Calculated properties

crystal & symmetry & functional & result & experiment \\
\hline
LaCo2NiB2 & Cmmm, orthorhombic & r2SCAN meta-GGA & lowest principal value of ρ_e-ph at room temperature from the r2SCAN functional 9.52 micro-ohm cm; resistivity anisotropy ρ_max/ρ_min (r2SCAN) 3.63; phonon contribution to the resistivity at 77 K (Ziman formula, r2SCAN meta-GGA) 2.41 micro-ohm cm; temperature coefficient of the phonon-limited resistivity at room temperature in r2SCAN 0.39 % per K; electron transport lifetime τ_tr at room temperature (Drude model, r2SCAN) 16.6 fs; intraband plasma energy at the r2SCAN level 4.16 eV & - \\
Zn(HCO2)(OH) & Cc, monoclinic & r2SCAN meta-GGA & ρ 3.01 g/cc; energy above the convex hull of competing phases 126 meV atom⁻¹; cohesive energy 4.30 eV per atom & - \\
CsBiTi2O6 & P4/mmm, tetragonal & r²SCAN+rVV10 & wavenumber of the softest optical phonon 55 cm-1; frequency of the highest optical mode at the Γ point (LO–TO splitting included) 1009 cm-1; total bandwidth of hyperbolic dispersion 432 cm-1 & - \\
Ca3Ag2ZnPb3 & P-6m2, hexagonal & PBEsol, from the Fermi surface & ⟨ħω_p⟩ 4.22 eV & - \\
Ba2CaNb3O9 & P-3m1, trigonal & r2SCAN meta-GGA & width of the transparency window above the lowest plasmon 0.21 eV; hyperbolic window width ΔE 0.00 eV; chroma C* 70; lightness index L* 47; CIELAB red–green component 52; colour coordinate b* 47 & - \\
RaBaPd & P2_13, cubic & r²SCAN+rVV10 & mean atomic volume 42 Å3/atom & - \\
BaAg2GeS4 & I222, orthorhombic & r²SCAN+rVV10 & mean atomic volume 23 Å3/atom & BaAg2GeS4 (I-42m): volume 23.36 Å³/atom (diffraction) \\
MgAl2SiAs4 & I-4, tetragonal & r2SCAN meta-GGA & ε_∞ 8.60 & - \\
lead telluride & R-3m, rhombohedral & r2SCAN meta-GGA & mean atomic volume 39 Å3/atom & PbTe (Fm-3m): volume 29.18 Å³/atom (diffraction) \\
KLiIn2Sb2 & P3m1, trigonal & r2SCAN meta-GGA & smallest principal value of the conduction-band effective mass tensor 0.06 m_0; heaviest principal electron mass 0.10 m_0; m*_DOS,e 0.07 m_0; CB to CB+1 separation ΔE at the CBM k-point 0.86 eV; smallest splitting between the lowest and next conduction bands near the conduction band minimum 0.73 eV; effective hole mass m_h* along the direction of smallest mass 0.12 m_0 & - \\
TlF3 & R-3c & r2SCAN meta-GGA & ρ 6.91 g/cc & TlF3 (Pnma): density 8.65 g/cm³ (298 K) \\
BaZn & Pm-3m, cubic & r²SCAN+rVV10 & ρ 5.10 g/cc; energy above the convex hull of competing phases 28 meV atom⁻¹; cohesive energy 2.11 eV per atom; DOS at E_F 0.71 per eV per atom & - \\
cesium hexafluorovanadate(V) & R-3m, rhombohedral & r²SCAN+rVV10 & E_form -3.1 eV per atom & - \\
CsIr2Bi2 & I4/mmm & r2SCAN meta-GGA & mean atomic volume 29 Å3/atom & - \\
Ni2PdGe & I4/mcm, tetragonal & r2SCAN meta-GGA & E_form -0.2 eV per atom & - \\
ScZrCuZn & P4mm, tetragonal & r2SCAN meta-GGA & maximum magnetic moment on an individual atom 0.51 μ_B; magnetisation μ_0M 0.18 T; abs((N_↑ − N_↓)/(N_↑ + N_↓)) at E_F 7 %; energy of the lowest non-ferromagnetic order relative to the ferromagnetic state 8 meV per magnetic atom & - \\